compound & symmetry & functional & mean atomic volume [Å^3/atom] & expt. \\
\hline
alpha-quartz silicon dioxide & P3_221 & Tersoff (force field) & 13.7 & volume 12.54 Å³/atom (diffraction) \\
tetragonal CuSnPF & P4/mmm & PBEsol & 16.9 & - \\